First-principles data

Formula  Symmetry  Functional  Calculated lowest direct bandgap [eV]  lab value
GaAlN2  P3m1  HSE06@PBE  3.881  -
cubic PbHfO₃  Pm3̄m, no. 221  PW91  2.486  PbHfO3 (perovskite, Pbam): band gap = 3.4 eV (optical measurement)